Cd6SeSTe4 [P3] was studied in DFT-LDA, where its directionally averaged hole effective mass (harmonic mean) equals 0.135 m0. Ga2AlAsSb2 [P3m1] was studied in PET-OMat-S (machine-learned potential), where its formation energy from the elements equals -0.2 eV per atom. rhombohedral VTi4C5 [No. 166] was studied in PET-OMAD-S (machine-learned potential), where its K0 equals 264 GPa. Mg7La [P4/mmm] was studied in SevenNet-l3i5 (machine-learned potential), where its atomic volume equals 25 Å3/atom. trigonal InBSb2 [No. 156] was studied in DFT-LDA, where its mean density of states in a window of roughly ±0.2 eV centred on EF equals 0.263 states/eV per atom and its Fermi velocity averaged over the Fermi surface equals 4.801 10⁵ m/s. Within DFT (PBE), monoclinic ordered GeS0.5Te0.5 [No. 8] (uniaxial strain ε = +2.4% along [100]) (remark: doubtful: the result may have an error that comes from the set-up or the analysis) is found to have a longest Ge–neighbour distance in the first coordination sphere of 3.288 angstrom. monoclinic AlGa2N3 [No. 9] (-3% biaxial strain in (001), no Poisson relaxation) was studied in DFT (PBE), where its electron effective mass m* equals 0.23 m0. Within WC, cubic AlMo2 [No. 225] is found to have a formation energy from the elements of 0.9 eV per atom. Within r2SCAN meta-GGA, HfZrTi2O8 [P2] (+1% uniaxial strain along [010]) is found to have a directionally averaged hole effective mass (harmonic mean) of 1.643 m0. orthorhombic PtCoGeSi [No. 31] was studied in SevenNet-0 (machine-learned potential), where its arithmetic mean of the Voigt and Reuss shear moduli equals 33.05 GPa, its polycrystalline Young's modulus (Hill) equals 92.25 GPa, its Poisson's ratio (Voigt–Reuss–Hill average) equals 0.396, its longitudinal sound velocity vl (polycrystalline) equals 4.302 km s⁻¹, its polycrystalline transverse sound velocity equals 1.787 km s⁻¹ and its Debye temperature from elastic constants equals 248.4 K. ZrSnS4 [P2/m] was studied in PBE+D3(BJ), where its formation energy from the elements equals -1.0 eV per atom. trigonal GeYSb3Te7 [No. 156] was studied in r2SCAN meta-GGA, where its electron effective mass m* equals 0.48 m0. rhombohedral AlGaScInS6 [No. 146] was studied in SevenNet-0 (machine-learned potential), where its atomic volume equals 20 Å3/atom. Within WC, hexagonal HfSiC2 [No. 186] is found to have an atomic volume of 13 Å3/atom. tetragonal ZrOS [P4/nmm] (+1% uniaxial strain along [110]) was studied in MACE-MPA-0 (machine-learned potential), where its atomic volume equals 14 Å3/atom. Experiment gives unstrained ZrOS (P213) a volume of 15.40 Å³/atom (diffraction). Within vdW-DF-cx, hexagonal ReWS4 [No. 187] is found to have a mean density of states in a window of roughly ±0.2 eV centred on EF of 0.590 states/eV per atom.